We ran rSCAN on ZrTiO4 (space group Pmmm) (+2.4% uniaxial strain along [010], other dimensions held) and found that its electron effective mass m* is 0.96 m0.
When C<sub>13</sub>H<sub>9</sub>NSe (space group P2<sub>1</sub>2<sub>1</sub>2<sub>1</sub>) (at a pressure of 2 GPa) is calculated with HSE06+D3(BJ), the theoretical minimum direct energy gap is 3.080 eV.
We ran PET-OMat-S (machine-learned potential) on Pd<sub>5</sub>CuAg<sub>4</sub> (space group P4/mmm) and found that its volume is 15.9 Å³ per atom.
When Ta4Pd3Au (space group Pm) (+1% biaxial strain in the (100) plane, other dimensions held) is calculated with hybrid DFT (HSE06), the theoretical band gap is 0.00 eV.
We ran TASK on Cd<sub>2</sub>Hg<sub>3</sub>Te<sub>5</sub> (space group I-4m2) and found that its reciprocal of the direction-averaged inverse hole effective mass is 0.108 m0.
When Ti<sub>4</sub>BC (space group Imma) is calculated with DFT (r2SCAN), the DOS near E<sub>F</sub> (about ±0.4 eV) is 0.634 states/eV per atom.
When HfTa<sub>2</sub>C (space group Cmmm) (ordered, space group Cmmm, 67% unlike pairs) is calculated with DFT (r2SCAN), the volume is 16.0 Å³ per atom.
When Hf<sub>3</sub>PdO (space group Cmcm) is calculated with DFT (r2SCAN), the volume is 16.4 Å³ per atom.
We ran HSE06+D3 on C5FeO5 (space group C2/c) (at 1 GPa) and found that its d<sub>max</sub> from C to its first coordination shell is 1.146 Å and its volumetric strain is -8.233 %.
When Fe2InSi (space group P4/mmm) (spins ferromagnetic) is calculated with DFT (PBEsol), the magnetic moment per atom is 0.35 μB/atom.
We ran PET-OMAD-S (machine-learned potential) on HgGeSe (space group Pmn2<sub>1</sub>) and found that its volume is 24.6 Å³ per atom.
When MoSe2 (P-6m2) is measured, the optical gap is 1.64 eV (film, 1 layer, 12 K, micro-photoluminescence). We ran DFT-LDA on molybdenum diselenide (space group P-6m2) (at a pressure of 1 GPa) and found that its theoretical band gap is 1.17 eV.